Computed values

## Pt3IrAl4 (space group R3), -1% uniaxial strain along [0001]
r²SCAN+rVV10 results
density of states within about 0.2 eV of the Fermi level: 0.419 states/eV per atom
energy relative to the unstrained cell: 0.935 meV/atom
uniaxial stress, positive in tension: -2.092 GPa

## anatase HfO2 (space group I4_1/amd)
PBE results
theoretical band gap: 4.5 eV
experiment: HfO2 (monoclinic, P21/c): band gap = 5.7 eV

## Mn3As2P10 (space group P21/c)
PBE results
volume: 16 Å³/atom

## C2Ge2Si3Sn (space group Pm), at p = 10 GPa
rev-vdW-DF2 results
density of states within about 0.2 eV of the Fermi level: 0.225 states/eV per atom

## FeNi6Pt (space group Fm-3m), -1.5% uniaxial deformation along [111]
MACE-MPA-0 (machine-learned potential) results
volume: 12 Å³/atom

## Ag3Sb (space group Pm-3m)
PBEsol results
elastic constant C44: 26.61 GPa

## BaClSbSr (space group P4/mmm), keeping the BaSrAsCl lattice
PET-OMat-S (machine-learned potential) results
bulk modulus: 42 GPa

## B2 AlCo
PBEsol results
longitudinal speed of sound in a polycrystal: 7.458 km/s
transverse speed of sound in a polycrystal: 4.329 km/s
elastic Debye temperature: 638.5 K
experiment: Debye temperature = 630 K (calorimetric, adiabatic low-temperature calorimetry)

## α-AuF6O2, at p = 1.5 GPa
vdW-DF-C09 results
volume: 12 Å³/atom
experiment: AuF6O2 (P-1) at ambient pressure: volume = 13.06 Å³/atom (diffraction)

## Al4AsP3 (space group Cm)
PBE+D3 results
remark: doubtful
mean electron mass: 0.32 m_e

## As2O5 (space group Fdd2)
PBEsol results
volume: 15 Å³/atom
experiment: As2O5 (P212121): volume = 12.07 Å³/atom (diffraction)

## HgNi2Sn (space group P-6m2)
PBE results
density of states within about 0.4 eV of the Fermi level: 0.593 states/eV per atom